1. FeAl (#74), at a pressure of 6 GPa: DFT (r2SCAN) (remark: doubtful: the cells may differ in a second way, such as a distortion that only some of them made, so their differences needn't come from the stated change) density of states within about 0.2 eV of the Fermi level 0.686 states/eV per atom, mean Fermi velocity 3.456 10⁵ m/s, spin polarisation near the Fermi level -56.15 %, largest spin moment on one atom 2.309 μB; vs measured: FeAl (Pm-3m) at ambient pressure: ordered moment 0 μB (for Fe)
2. CdO (#156): DFT (r2SCAN) (remark: doubtful: the gap is so narrow that the bands may be crossed or inverted) calculated band gap 0.12 eV; vs measured: CdO (Fm-3m): optical gap 2.1 eV (mostly optical data, may exceed electronic gap)
3. Na$_2$InGaS$_4$ (#82): r2SCAN+D3(BJ) calculated smallest direct gap 2.847 eV
4. Y$_2$FeZnC (#123), uniaxial [110] strain of +1.2%: hybrid DFT (HSE06) calculated band gap 0.00 eV
5. ordered MgSe$_{0.25}$Te$_{0.75}$ (#160), (0001) in-plane biaxial strain of -2.4%: DFT-PBEsol energy relative to the unstrained cell 7.554 meV/atom, mean in-plane stress, positive in tension -1.638 GPa
6. ScGaAl$_2$N$_4$ (#111), uniaxial [001] strain of -4.5%: hybrid DFT (HSE06) calculated band gap 4.34 eV
7. Fr$_2$NbOF$_5$ (#107), uniaxial [100] strain of -3%: r2SCAN+rVV10 volume 21.7 Å³ per atom
8. NiCu$_2$Sn$_4$ (#12): DFT (LDA) density of states within about 0.2 eV of the Fermi level 0.356 states/eV per atom
9. BaSrMgMoO$_6$ (#216): r2SCAN+D3(BJ) static dielectric constant 26.0
10. Mg$_3$Er (#225): SevenNet-0 (machine-learned potential) volume 24.2 Å³ per atom
11. Mg3ZnO4 (P-6m2): hybrid DFT (HSE06) calculated band gap 4.11 eV
12. MnFeB2 (Amm2), +1.5% biaxial strain in the (001) plane: DFT (r2SCAN) volume 8.5 Å³ per atom
13. zinc-blende AlP: DFT (r2SCAN) volume 20.6 Å³ per atom
14. InGaAsBi (P3m1), on the lattice of InGaPBi: PET-OMAD-S (machine-learned potential) (remark: without LO-TO splitting) highest zone-center phonon 243 cm⁻¹
15. ordered Mg$_{0.8}$Zn$_{0.2}$Te (#160): PET-MAD-S 1.6 (machine-learned potential) (remark: without LO-TO splitting) highest zone-center phonon 298 cm⁻¹
16. Ag$_2$LaPtGa (#107): DFT (r2SCAN) resistivity from phonons at 300 K (in the basal plane) 23.20 μΩ cm, resistivity from phonons at 300 K (along c) 22.23 μΩ cm, electron-phonon coupling constant λ 0.293, electrons' mean free path at 300 K 9.320 nm
17. Ta$_3$NbV$_2$C$_6$ (#99): DFT-PBEsol (remark: without LO-TO splitting) highest zone-center phonon 737 cm⁻¹
18. CsK$_2$Tl$_3$I$_6$ (#8): SG4 energy of mixing from KTlI2 and CsTlI2 in the R3m structure 2.760 meV/atom
19. CaPtPb$_2$O$_6$ (#65): WC (remark: doubtful: the average over energy may be far from the value at the Fermi level itself, and can even change the other way) density of states within about 0.2 eV of the Fermi level 0.281 states/eV per atom
20. LiMgPtAs (#216): PET-MAD-S 1.6 (machine-learned potential) formation energy -0.64 eV per atom
21. GaGe (#129): DFT (r2SCAN) density of states within about 0.2 eV of the Fermi level 0.419 states/eV per atom
22. MnLi$_5$ (#65): PBEsol+DMFT (remark: not the ground state) calculated band gap 0.00 eV
23. MgVPb (#129), at a pressure of 4 GPa: DFT (r2SCAN) lattice constant a 4.027 Å, lattice constant c 7.090 Å, density 8.158 g/cm³, mean distance to the nearest neighbour 2.834 Å, mean distance from the Pb site to its 9 nearest neighbours 2.846 Å
24. KCu$_2$BiCl$_6$ (#148): PET-OMAD-S (machine-learned potential) elastic constant C44 4.66 GPa, Poisson's ratio (Hill average) 0.373, longitudinal speed of sound in a polycrystal 2.592 km/s, transverse speed of sound in a polycrystal 1.166 km/s, elastic Debye temperature 128.7 K